compound  symmetry  system  method  volume [Å³ per atom]  experiment
Al3InAs2SbP  Pm, #6  -  PBEsol  24.9  -
AlFe2Zr2  C2/m, #12  -  WC  15.8  -
ordered WSi0.75Ge1.25  Imm2, #44  at 10 GPa  BEEF-vdW  14.1  -
GaIrRuV  F-43m, #216  at 4.5 GPa  MACE-MPA-0 (machine-learned potential)  13.5  -
KSe4S4  I-4, #82  -  r²SCAN  32.2  -
AlWNb  Imma, #74  -  vdW-DF-cx  16.5  -
ZrSnI6  R-3, #148  -  r²SCAN  41.1  -
BiGaO4  Cmmm, #65  -  PBEsol  11.8  -
Li2KCsCl4  Cmmm, #65  -  r²SCAN  29.8  -
NaYOsH6  F-43m  at 4 GPa  PBEsol  9.0  -
FeCo2GaC  P4/mmm  -  r2SCAN+rVV10  10.5  -
double perovskite YBa2SbO6  Fm-3m, #225  -  SCAN+rVV10  14.8  -
HgAgPSe4  Pc, #7  -  PBEsol  24.1  -
AlBAs2  P-4m2, #115  -  PBEsol  17.9  -
ordered Ga0.25Al0.75N  P-4m2, #115  -  PET-OMat-S (machine-learned potential)  10.9  -
CuAu-ordered AlCuS2  -  -  LDA  17.6  AlCuS2 (I-42d): volume 18.38 Å³/atom (diffraction)
SnLiRbCl6  P312, #149  at 2 GPa  PET-OMat-S (machine-learned potential)  27.8  -
Ba2Sn3O8  C2/m  +1.5% biaxial strain in the (001) plane  vdW-DF-cx  16.4  -
NaHTe  P21/m, #11  -  vdW-DF3-opt2  23.5  -
PbZnAg2Se4  I-4, #82  -  PBEsol  26.4  -
Ga3Hg3Sb2AsTe3  Cm, #8  -  r²SCAN  30.7  -
Ag2Sr2SeTeF2  P4mm, #99  -  PET-MAD-S 1.6 (machine-learned potential)  21.6  -
Zn4CoMn  P4/mmm, #123  -  PET-OMat-S (machine-learned potential)  13.4  -
HfAuCu  P4/nmm  -  PET-OMat-S (machine-learned potential)  17.1  -
InPdBaSi2  I4mm, #107  -  r²SCAN  22.5  -
NbCrN  P4/nmm  -  MACE-MPA-0 (machine-learned potential)  11.3  volume 11.36 Å³/atom (diffraction)
1T-NbTe2  P-3m1  at 0.5 GPa  BEEF-vdW  27.8  NbTe2 (C2/m) at ambient pressure: volume 26.20 Å³/atom (diffraction)
zincite (ZnO)  -  +1% [11-20] uniaxial strain  Tersoff (force field)  11.8  unstrained ZnO (P63mc): volume 11.90 Å³/atom (293 K, diffraction)
Hf3TiGa4Sb4  I4mm  -  PET-OMat-S (machine-learned potential)  21.1  -
ordered Hg0.25Cd0.75Te  I-42m, #121  -  PET-OMAD-S (machine-learned potential)  34.4  -
Al3GaN3As  Cm  -  PBEsol  13.1  -
SnInPd  P42/mmc, #131  -  r²SCAN  22.2  -